Calculated properties

compound & space group & system & functional & remark & result & experiment \\
\hline
tetragonal Ga$_2$LaPdRh & I$\bar{4}$m2 & silicon substitutional on gallium (SiGa), site fraction 1/10 & r2SCAN & - & substitution energy -0.40 eV & - \\
LaAuGa2 & Cmcm & - & r2SCAN+SOC & - & volume 20.9 Å³ per atom & - \\
Sr2MnO3F & P4/nmm & (100) surface, 9.5 Å film & HSE06 & not the ground state; doubtful & electron affinity 2.50 eV & - \\
LiNbO3-type ZnSnO3 & R3c & Ca substituting for Sn, 1 in 8 & r2SCAN & - & net spin moment of the cell 2 μB; largest spin moment on one atom 0.208 μB & - \\
W3Mo5 & Pmm2 & Cr substituting for Mo (site 4 of 5), 10% Cr & r2SCAN & - & lattice constant a 3.138 Å; lattice constant b 4.441 Å; lattice constant c 8.895 Å; mean distance from the doped site to its 8 nearest neighbours 2.706 Å; change in volume per atom -1.551 % & - \\
tetragonal Al$_2$MgSe$_4$ & P$\bar{4}$2m & neutral aluminum on the magnesium site (AlMg), 28 atoms per supercell & PBEsol & doubtful & net spin moment of the cell 0.391 μB; largest spin moment on one atom 0.007 μB & - \\
monoclinic CHf$_2$N$_2$Zr & C2/m & hydrogen substitutional on nitrogen (HN), site fraction 1/10 & r2SCAN & - & lattice constant a 5.615 Å; lattice constant b 9.748 Å; lattice constant c 3.244 Å; mean distance from the doped site to its 6 nearest neighbours 2.368 Å; change in volume per atom 0.133 % & - \\
monoclinic Ge$_5$Se$_3$SnTe$_3$ & Cm & neutral vacant germanium site (VGe) (site 1 of 5), 36-atom supercell, referenced to the pure elements & PBEsol & - & formation energy 0.46 eV & - \\
tetragonal IrLa$_2$O$_2$P$_2$Ru & P$\bar{4}$m2 & neutral vacant iridium site (VIr), 32-atom supercell, referenced to the pure elements & HSE06 & doubtful: it includes the strain energy of another functional's geometry & formation energy 2.34 eV & - \\
orthorhombic MgGeN2 & Pna21 & Pd substituting for Ge, 1 in 8 & HSE06 & doubtful & calculated widest gap near the Fermi level 1.465 eV & MgGeN2 (Pna21): band gap 4.28 eV (film, optical transmittance) \\
tetragonal AlPt$_2$SrTi & I$\bar{4}$m2 & germanium substitutional on aluminum (GeAl), site fraction 1/5 & HISS & - & density of states within about 0.4 eV of the Fermi level 0.600 states/eV per atom & - \\
(10$\bar{1}$0) hexagonal Ga$_3$Ge$_2$Sc$_3$Zn surface & P$\bar{6}$2m & 5.9 Å thick film & r2SCAN & - & work function 3.39 eV & - \\
Bi$_5$GePt$_3$ & - & (10-10) film, approximately 11 Å thick, indexed in the ordered unit cell, with As on the outermost Bi sites & TASK & - & density of states within about 0.2 eV of the Fermi level 0.457 states/eV per atom & - \\
Ru3Ga2Al & Cmmm & (010) surface, 12.7 Å film & r2SCAN & - & work function 4.69 eV & - \\
orthorhombic Co$_4$Ni & Immm & - & rVV10 & - & magnetic moment 1.40 μB per atom & - \\
BaMg2FeH8 & P-3m1 & (10-10) surface, 7.8 Å film & PBEsol & - & electron affinity 2.40 eV & - \\
(100) monoclinic Ca$_2$Hf$_3$O$_8$ surface & C2/m & 5.2 Å thick film & PBEsol & - & ionization energy 4.33 eV & - \\
triclinic AgCr$_3$O$_8$ & P$\bar{1}$ & manganese substitutional on chromium (MnCr) (6-fold site), site fraction 1/9 & r2SCAN+rVV10 & - & net spin moment of the cell 10 μB; largest spin moment on one atom 3.318 μB & - \\
cubic FeIrRuSi & F$\bar{4}$3m & gold substitutional on ruthenium (AuRu), Au doping level: 25% & PBEsol & - & density of states within about 0.4 eV of the Fermi level 0.861 states/eV per atom; spin polarisation near the Fermi level -57.47 %; net spin moment of the cell 14.72 μB; largest spin moment on one atom 2.897 μB & - \\
monoclinic O$_2$Ti$_5$ & C2/c & - & PBEsol & - & elastic Debye temperature 585.1 K & - \\
triclinic FO$_4$RbS & P$\bar{1}$ & nitrogen substitutional on oxygen (NO) (site 4 of 4), site fraction 1/16 & PBEsol & - & calculated widest gap near the Fermi level 2.726 eV; calculated gap between filled and empty levels 1.635 eV & - \\
(110) tetragonal AuPt$_2$ surface & I4/mmm & 9.9 Å thick film & r2SCAN+SOC & - & density of states within about 0.2 eV of the Fermi level 1.163 states/eV per atom & - \\
TiAl7 & Fm-3m & neutral Al vacancy (next to 10 Al and 2 Ti), 32-atom cell, Ti-rich & r2SCAN+rVV10 & doubtful: it includes the strain energy of another functional's geometry & formation energy 0.83 eV & - \\
(11$\bar{2}$0) hexagonal C$_2$PSnTi$_4$ surface & P$\bar{6}$m2 & 6.3 Å thick film & r2SCAN+D3(BJ)-ATM & - & density of states within about 0.2 eV of the Fermi level 0.656 states/eV per atom & - \\
orthorhombic Nb$_2$S$_8$TaW & Pmm2 & - & PBEsol+DMFT & - & largest lasting moment of a d shell in the paramagnet 0.233 μB; largest instantaneous moment of a d shell 1.694 μB; mass enhancement of the quasiparticles 1.082 & - \\
tetragonal Co$_2$FeMnNi$_4$ & P4/mmm & platinum substitutional on cobalt (PtCo) (next to 4 Mn and 8 Ni), site fraction 1/8 & r2SCAN & - & density of states within about 0.4 eV of the Fermi level 0.610 states/eV per atom; spin polarisation near the Fermi level -45.44 %; net spin moment of the cell 49.41 μB; largest spin moment on one atom 3.560 μB & - \\
monoclinic GaPd$_6$Sr$_2$ & C2/m & - & LDA & doubtful: it includes the strain energy of another functional's geometry & formation energy -0.56 eV per atom & - \\
monoclinic Li$_6$S$_2$Se & C2/m & oxygen substitutional on sulfur (OS), site fraction 1/8 & OFR2 & doubtful: it includes the strain energy of another functional's geometry & substitution energy -0.07 eV & - \\
Au2GeBi2 & P-1 & - & SevenNet-l3i5 (machine-learned potential) & - & volume 24.7 Å³ per atom & - \\
(010) orthorhombic Al$_5$Co$_6$Ti surface & Cmmm & 6.0 Å thick film & r2SCAN & - & density of states within about 0.2 eV of the Fermi level 0.807 states/eV per atom & - \\
monoclinic MgO$_6$V$_2$ & C2/c & - & r2SCAN & - & shortest distance between two atoms 1.639 Å & - \\
triclinic Pd$_{13}$Si$_2$ & P$\bar{1}$ & bismuth substitutional on silicon (BiSi), site fraction 1/4 & r2SCAN+SOC & doubtful: it includes the strain energy of another functional's geometry & substitution energy 1.80 eV & - \\